DFT results

When AgCu$_{8}$ intermetallic in I4/mmm is calculated with r2SCAN (remark: without LO-TO splitting), the highest phonon wavenumber at q = 0 (without LO–TO splitting) is 252 cm⁻¹.

When Ta3VW4 in P4/mmm is calculated with PBEsol (remark: without LO-TO splitting), the highest phonon wavenumber at q = 0 (without LO–TO splitting) is 300 cm⁻¹.

When the indium tin sulfide In$_{2}$SnS in I$\bar{4}$2d is calculated with PET-OMat-S (machine-learned potential) (remark: without LO-TO splitting), the highest phonon wavenumber at q = 0 (without LO–TO splitting) is 207 cm⁻¹.

When the cobalt gallium sulfide CoGaS in Pmn2$_{1}$ (lattice fixed to that of IrGaS) is calculated with PBEsol (remark: without LO-TO splitting), the highest phonon wavenumber at q = 0 (without LO–TO splitting) is 356 cm⁻¹.

We ran PET-OMat-S (machine-learned potential) on the barium silver silicide BaAg$_{2}$Si$_{2}$ in I4/mmm (biaxially strained by +1% in the (110) plane) (remark: without LO-TO splitting) and found that its highest phonon wavenumber at q = 0 (without LO–TO splitting) is 335 cm⁻¹.

Measurements on InN (F-43m) find a highest zone-centre phonon of 457 cm⁻¹ (film, Raman scattering). When rock-salt InN in Fm-3m (+0.5% uniaxial strain along [111]) is calculated with r2SCAN (remark: without LO-TO splitting), the highest phonon wavenumber at q = 0 (without LO–TO splitting) is 280 cm⁻¹.

We ran PET-MAD-S 1.6 (machine-learned potential) on Li$_{2}$TlPO$_{4}$ in I$\bar{4}$2m (remark: without LO-TO splitting) and found that its highest phonon wavenumber at q = 0 (without LO–TO splitting) is 965 cm⁻¹.

When NbSiC$_{2}$ in P6$_{3}$mc is calculated with SevenNet-l3i5 (machine-learned potential) (remark: without LO-TO splitting), the highest phonon wavenumber at q = 0 (without LO–TO splitting) is 709 cm⁻¹.

We ran HSE06 on L12 Fe$_{3}$Ge (uniaxially strained by -2% along [111]) (remark: without LO-TO splitting) and found that its highest phonon wavenumber at q = 0 (without LO–TO splitting) is 301 cm⁻¹.

When Hf3S5Se in R3 is calculated with rVV10 (remark: without LO-TO splitting), the highest phonon wavenumber at q = 0 (without LO–TO splitting) is 312 cm⁻¹.

When InAl$_{2}$GaAsSb$_{3}$ in Pm is calculated with PBEsol (remark: without LO-TO splitting), the highest phonon wavenumber at q = 0 (without LO–TO splitting) is 322 cm⁻¹.

We ran HSE06 on Rh$_{2}$PdAl intermetallic in P4/mmm (lattice fixed to that of Rh$_{2}$CuAl) (remark: without LO-TO splitting) and found that its highest phonon wavenumber at q = 0 (without LO–TO splitting) is 314 cm⁻¹.

In experiments on YVO4 (I41/a), the highest zone-centre phonon is 829 cm⁻¹ (Raman). We ran r2SCAN on scheelite-type YVO$_{4}$ (remark: without LO-TO splitting) and found that its highest phonon wavenumber at q = 0 (without LO–TO splitting) is 847 cm⁻¹.

We ran r2SCAN on orthorhombic LaGaO$_{3}$ in Pnma (biaxially strained by -0.75% in the (001) plane) (remark: without LO-TO splitting) and found that its highest phonon wavenumber at q = 0 (without LO–TO splitting) is 721 cm⁻¹.

When Hg$_{2}$GeSiSb$_{4}$ in I$\bar{4}$ is calculated with PBEsol (remark: without LO-TO splitting), the highest phonon wavenumber at q = 0 (without LO–TO splitting) is 313 cm⁻¹.

We ran r2SCAN on Cd$_{2}$SSe in I4$_{1}$/amd (remark: without LO-TO splitting) and found that its highest phonon wavenumber at q = 0 (without LO–TO splitting) is 242 cm⁻¹.